Compound & Symmetry & System & Functional & Remark & Result & measured \\
\hline
NiSnC & F$\bar{4}$3m, no. 216 & - & MACE-MPA-0 (machine-learned potential) & - & C$_{11}$ 96.74 GPa; C$_{12}$ 121.6 GPa; C$_{44}$ -51.77 GPa & - \\
Ni2CuSn & Pm-3m & - & r2SCAN meta-GGA & - & density of states within about 0.4 eV of the Fermi energy 0.575 states/eV per atom & - \\
TaMoPt$_{4}$Si$_{6}$ & Pm, no. 6 & +1.6% uniaxial deformation along [001] & r2SCAN meta-GGA & - & density of states within about 0.4 eV of the Fermi energy 0.221 states/eV per atom & - \\
InAl3As4 & P-4m2 & - & DFT (PBE) & without LO-TO splitting & highest phonon wavenumber at q = 0 (without LO–TO splitting) 365 cm^-1 & - \\
InGaSe$_{3}$ & P6$_{3}$/mmc, no. 194 & - & PET-MAD-S 1.6+D3(BJ) (machine-learned potential) & - & cell volume per atom 24.5 Å^3/atom & - \\
HfVMo$_{2}$N$_{4}$ & Pmm2, no. 25 & in the HfZrMo$_{2}$N$_{4}$ lattice & DFT (PBEsol) & - & density of states within about 0.2 eV of the Fermi energy 0.386 states/eV per atom & - \\
BaCo$_{2}$AsPO$_{8}$ & R3, no. 146 & under biaxial strain of -3% in the (0001) plane, other dimensions fixed & DFT (PBE) & - & nearest-neighbor distance averaged over all atoms 1.785 Å; shortest center-to-vertex distance in the Co coordination polyhedron 2.037 Å; longest Co bond length in the first coordination shell 2.085 Å & - \\
LuTaO4 & P-4m2 & - & DFT (PBE) & doubtful & nearest-neighbor distance averaged over all atoms 2.062 Å; average Lu-site bond length (4 nearest neighbors) 2.121 Å & - \\
SnSi2Ge3 & I-4m2 & +1.5% biaxial strain in the (001) plane & TPSS & doubtful: the gap is so narrow that the bands may be crossed or inverted & computed bandgap 0.13 eV & - \\
A15 Nb3Ga & Pm-3n & - & PW91 & doubtful: it includes the strain energy of another functional's geometry & ΔH$_{f}$ -0.18 eV/atom & - \\
Ba$_{2}$InTaO$_{6}$ & P4/mmm, no. 123 & - & MACE-MPA-0 (machine-learned potential) & - & cell volume per atom 14.9 Å^3/atom & - \\
Ti$_{4}$CN & I$\bar{4}$m2, no. 119 & under biaxial strain of +1% in the (001) plane, other dimensions fixed & DFT (PBEsol) & - & density of states within about 0.2 eV of the Fermi energy 0.543 states/eV per atom; ΔE vs. the undeformed cell 3.852 meV/atom; half-trace of the in-plane stress tensor (compression negative) 4.842 GPa & - \\
TaNbO5 & P2/m & -1.2% biaxial strain in the (001) plane & r2SCAN meta-GGA & doubtful & harmonic average of the effective mass of holes over crystal directions 4.052 mₑ & - \\
TiSiC$_{2}$ & P3m1, no. 156 & - & PET-MAD-S 1.6 (machine-learned potential) & - & compression modulus 187 GPa & - \\
CSiO$_{4}$ & P2$_{1}$, no. 4 & - & revPBE & - & computed minimum vertical band gap 6.654 eV & - \\
Ba$_{2}$ZrTe$_{4}$ & I4/mmm, no. 139 & - & r2SCAN meta-GGA & doubtful: it includes the strain energy of another functional's geometry & ΔH$_{f}$ -1.55 eV/atom & - \\
ZnCdGe2O6 & R3 & - & DFT (PBE) & doubtful & cell length c 14.65 Å; average Zn-site bond length (6 nearest neighbors) 2.246 Å & - \\
high quartz (SiO$_{2}$) & - & - & DFT (PBE) & - & computed minimum vertical band gap 5.750 eV & SiO2 (P42/mnm): optical gap 8.75 eV (single crystal, 290 K, optical absorption threshold) \\
TiNbRu2 & P4/mmm & - & MACE-MPA-0 (machine-learned potential) & - & cell volume per atom 15.3 Å^3/atom & - \\
GaSbTe$_{2}$Se & - & atomically thin sheet & r2SCAN meta-GGA & - & nearest-neighbor distance averaged over all atoms 2.818 Å; thickness between the outermost atoms 6.875 Å; cell parameter a 4.052 Å; average Ga-site bond length (6 nearest neighbors) 2.800 Å & - \\
SbNbO$_{4}$ & Cmmm, no. 65 & - & DFT (PBEsol) & - & ΔH$_{f}$ -2.00 eV/atom & - \\
MgSiP$_{2}$ & P3m1, no. 156 & - & DFT (PBEsol) & without LO-TO splitting & highest phonon wavenumber at q = 0 (without LO–TO splitting) 533 cm^-1 & - \\
ZrMo$_{5}$N$_{6}$ & C2/m, no. 12 & (001) in-plane biaxial strain of +1.6% & DFT (PBEsol) & - & density of states within about 0.4 eV of the Fermi energy 0.405 states/eV per atom; ΔE vs. the undeformed cell 9.946 meV/atom; half-trace of the in-plane stress tensor (compression negative) 9.808 GPa & - \\
CsCl-type RuAl & - & - & BLYP & - & density of states within about 0.2 eV of the Fermi energy 0.845 states/eV per atom; mean magnitude of the group velocity on the Fermi surface 5.251 10⁵ m/s & - \\
K$_{2}$SeBr$_{6}$ & Fm$\bar{3}$m, no. 225 & (001) in-plane biaxial strain of +1% & revPBE & - & computed bandgap 1.51 eV & - \\
NaBe$_{3}$MnF$_{9}$ & P$\bar{6}$c2, no. 188 & - & PBE+U & - & cell volume per atom 12.9 Å^3/atom & - \\
BN & P$\bar{6}$m2, no. 187 & (0001) in-plane biaxial strain of +4.5% & r2SCAN+rVV10 & - & cell volume per atom 9.6 Å^3/atom & unstrained BN (F-43m): volume 5.91 Å³/atom (diffraction) \\
Mg4SSeTe2 & P3m1 & - & PET-OMat-S (machine-learned potential) & - & lowest Γ-point phonon frequency excluding acoustic modes (imaginary reported as negative) 31.29 cm^-1 & - \\
zinc-blende CdSe & F$\bar{4}$3m, no. 216 & (001) in-plane biaxial strain of +1% & DFT (PBE) & - & cell volume per atom 30.0 Å^3/atom & unstrained CdSe (P63mc): volume 28.05 Å³/atom (diffraction) \\
IrNi$_{6}$PdSi$_{8}$ & Pm & - & DFT (PBEsol) & - & density of states within about 0.4 eV of the Fermi energy 0.277 states/eV per atom & - \\
hexagonal Mg$_{2}$Ni & - & - & PW91 & - & density of states within about 0.4 eV of the Fermi energy 0.493 states/eV per atom & - \\
TiTe2 & - & sheet & r2SCAN+SOC & - & workfunction 4.95 eV & - \\